| formula | space group | case | functional | remark | highest zone-center phonon [cm⁻¹] | experiment |
|---|---|---|---|---|---|---|
| CsAuCdSe2 (cesium gold cadmium selenide) | Cmme | -0.75% biaxial strain in the (001) plane | PBEsol | without LO-TO splitting | 232 | - |
| AuSn2 | Pnnm | +1.5% biaxial strain in the (010) plane | r2SCAN | without LO-TO splitting | 162 | - |
| CsAuF6 (cesium gold fluoride) | R-3m | -0.5% biaxial strain in the (0001) plane | PBEsol | without LO-TO splitting | 616 | unstrained CsAuF6 (R-3): highest zone-centre phonon = 640 cm⁻¹ (powder, infrared absorption) |
| Hg3Zn2STe4 | Cm | - | r2SCAN | without LO-TO splitting | 285 | - |
| HgZnTe2 (mercury zinc telluride) | I-42d | at 3 GPa | HSE06 | without LO-TO splitting | 198 | - |
| Lu4Ti2MgZnN2 | I4/mmm | - | MACE-MPA-0 (machine-learned potential) | without LO-TO splitting | 516 | - |
| KYS2 (potassium yttrium sulfide) | R-3m | +2% biaxial strain in the (11-20) plane, other dimensions held | PET-OMAD-S (machine-learned potential) | without LO-TO splitting | 257 | - |
| L21 Co2FeAl | - | -2% biaxial strain in the (001) plane | HISS | without LO-TO splitting | 367 | - |
| Sr-Au compound Sr2Au | Cmce | - | AM05 | doubtful: it relaxed to a cell whose proportions differ from the given one's by over 8%; without LO-TO splitting | 121 | - |
| Ge3SeS5 | P3m1 | - | r2SCAN+D3(BJ) | without LO-TO splitting | 408 | - |
| W-Pt-Ni compound WPtNi2 | I-4m2 | - | HSE06 | without LO-TO splitting | 261 | - |
| Cs6Te2SeS | P3 | on the lattice of Fr6Te2SeS | HSE06 | without LO-TO splitting | 378 | - |
| Nb4MoC2N3 | P-6m2 | - | MACE-MPA-0 (machine-learned potential) | without LO-TO splitting | 595 | - |
| Nb-Ag compound Nb8Ag | I4/mmm | - | GFN1-xTB (tight binding) | without LO-TO splitting | 206 | - |
| Cr3Si (chromium silicide) | Pm-3n | - | PET-OMat-S (machine-learned potential) | without LO-TO splitting | 411 | - |
| CuAlGe | F-43m | - | PET-OMAD-S (machine-learned potential) | without LO-TO splitting | 268 | - |
| RbAgGaF5 (rubidium silver gallium fluoride) | Pmmm | - | r2SCAN | without LO-TO splitting | 562 | - |
| BaMgAl3 | I-4m2 | +2% uniaxial strain along [100], other dimensions held | PBEsol | without LO-TO splitting | 315 | - |
| K2GeBr4 | C2/m | - | PET-MAD-S 1.6 (machine-learned potential) | without LO-TO splitting | 176 | - |
| Zr-Ru compound Zr5Ru | Cmmm | - | PET-OMat-S (machine-learned potential) | without LO-TO splitting | 196 | - |
| ZnGa2PbN4 | Pmm2 | - | PET-OMat-S (machine-learned potential) | without LO-TO splitting | 616 | - |
| Sn4S5Se3 | Pm | - | rVV10 | without LO-TO splitting | 305 | - |
| Nb-Ru-Zn compound NbRu2Zn | Fm-3m | at 10 GPa | r2SCAN | without LO-TO splitting | 223 | - |
| CsBiTe2 | R-3m | - | PBEsol | without LO-TO splitting | 127 | - |
| NiWSe4 (nickel tungsten selenide) | P2/c | - | r2SCAN | without LO-TO splitting | 257 | - |
| Sn3TeSe5 | R3 | on the lattice of Pt3TeSe5 | rVV10 | without LO-TO splitting | 217 | - |
| YNiMnZn | R3m | - | SevenNet-l3i5 (machine-learned potential) | doubtful: it relaxed to a cell whose proportions differ from the given one's by over 8%; without LO-TO splitting | 260 | - |
| Nb-V-Mo compound Nb4V3Mo2 | P-3m1 | - | PET-OMAD-S (machine-learned potential) | without LO-TO splitting | 246 | - |
| Ir5Ni | P4/mmm | -2% biaxial strain in the (110) plane | r2SCAN | without LO-TO splitting | 277 | - |
| Mo2SSeTe2 | Pm | on the lattice of Ti2SSeTe2 | rVV10 | without LO-TO splitting | 357 | - |
| Mg2Zn2STe3 | Pmm2 | +2% uniaxial strain along [100] | r2SCAN | without LO-TO splitting | 339 | - |
| WAlB4 (tungsten aluminum boride) | P6/mmm | - | HSE12s | without LO-TO splitting | 953 | - |